r2SCAN gives the (201) surface of MgZnBr4 (space group Cmcm) a surface formation energy of 0.12 J m⁻². r²SCAN+U, of the electrons alone, at long wavelengths gives triclinic Li₁₅Cu₉Ti₈Ge₄O₃₆ (space group P1̄) a refractive index (RI) of 2.214 and a birefringence Δn of 0.238. r2SCAN gives hexagonal Sr₂Pb₃Si₃O₁₁ (space group P6̄) a B_0 of 40 GPa. r2SCAN predicts that tetragonal NaFeS₂ (space group I4̄2d) has a ΔE_f of -0.91 eV/atom. r2SCAN gives tetragonal BaRhSiH (space group P4/nmm) a volume of 20.3 Å3/atom. r²SCANh predicts that orthorhombic BaSrZr₂S₆ (space group Pmc2₁) has a calculated bandgap of 2.02 eV. r2SCAN gives MgAl2SiN4 (space group Pc) a mass density of 3.21 g/cm³, a ΔE vs. competing phases of 27 meV atom⁻¹ and a cohesive energy of 5.56 eV/atom. Boltzmann equation in r²SCAN+U gives rhombohedral Li₃Ni₃TaO₇ (space group R3) (temperature: 300) (remark: without scattering by spins) an average lattice thermal conductivity at 300 K (r2SCAN+U) of 5.14 W/mK, a lattice thermal conductivity along the least conductive direction at 300 K (BTE, r2SCAN+U) of 4.83 W/mK and a r2SCAN+U Boltzmann-transport phonon thermal conductivity anisotropy factor (highest/lowest direction) at T = 300 K of 1.10. HSE06 gives Ag2Mg5Cd3I18 (space group P321) a calculated bandgap of 3.41 eV. the Bethe-Salpeter equation (on r²SCAN's bands) predicts that BaPdAs2O7 (space group C2/m) has a BSE binding energy of the lowest singlet exciton of 2.256 eV, an energy separation from S_1 to the first bright excitonic state of 2091 meV, a splitting between the lowest singlet and the first non-dark singlet of 2091 meV, a total oscillator strength per unit volume of the lowest-energy bright exciton of 0.28 per nm³, an oscillator strength of the first bright exciton along its strongest polarization direction of 0.8 per nm³ and a singlet–triplet energy gap ΔE_ST of 883.5 meV. r2SCAN gives orthorhombic CdZnGa₃As₃S₂ (space group Cmc2₁) a B_0 of 70 GPa. HSE06 predicts that chalcopyrite CdGeAs₂ has a calculated minimum direct energy gap of 0.52 eV. In the lab, CdGeAs2 (I-42d) shows a band gap of 0.57 eV. r2SCAN gives cubic Li₂BaBiF₆ (space group Fm3̄m) a B_0 of 86 GPa. r²SCAN+rVV10, with independent particles predicts that monoclinic As₃Se₄ (space group C2/m) has a thin-film extinction coefficient (k) at λ = 193 nm of 1.38 and a Re(ñ) of the film at 193 nm of 0.89. HSE06 predicts that orthorhombic NaInSb₂ (space group Aem2) has a calculated bandgap of 0.00 eV. r2SCAN predicts that trigonal SrAl₂O(BO₃)₂ (space group P312) has a ΔE_f of -3.06 eV/atom.